Calculated properties

We ran vdW-DF2 on cubic EuF<sub>2</sub> and found that its incompressibility is 67 GPa. Measurements on it find a bulk modulus of 64.4 GPa (fluorite, single crystal, 300 K, adiabatic, from single-crystal constants, ultrasonic pulse).
We ran DFT (LDA) on Cs<sub>2</sub>CrO<sub>4</sub> in Pnma and found that its cell parameter a is 8.192 Å, its b lattice parameter is 6.063 Å and its unit cell dimension c is 10.842 Å. In experiments on it, a = 8.363, b = 6.226, c = 11.135 Å (diffraction, on the paper's own axes).
When gamma-tungsten oxide (W<sub>18</sub>O<sub>49</sub>) is calculated with r2SCAN+D4, the cell parameter a is 14.030 Å, the b lattice parameter is 3.781 Å, the unit cell dimension c is 17.696 Å and the lattice parameter β is 110.65 °. As measured, it has a = 18.329, b = 3.784, c = 14.037 Å (polycrystal, powder X-ray diffraction, on the paper's own axes).
We ran r2SCAN0 on TeCl4 in C2/c and found that its volume is 32.3 Å^3/atom. As measured, TeCl4 (C2/c) has a volume of 30.23 Å³/atom (diffraction).
When TbVO<sub>4</sub> in I4<sub>1</sub>/amd is calculated with revPBE, the second-order elastic constant C<sub>33</sub> is 282 GPa, the second-order elastic constant C<sub>44</sub> is 43.0 GPa and the second-order elastic constant C<sub>66</sub> is 17.8 GPa. As measured, it has a C66 of 13.1 GPa.
When CsPbI<sub>2</sub>Br in Pnma (geometry: r2SCAN-rVV10) is calculated with DFT-HSE06, the computed energy band gap is 2.40 eV.
When rocksalt UO is calculated with DFT-PBEsol, the formation energy per atom is -2.26 eV atom⁻¹.
We ran BLYP on B1 HfN and found that its formation energy per atom is -1.57 eV atom⁻¹. In experiments on it, the formation enthalpy is -88.2 kcal/mol (B1, 298 K).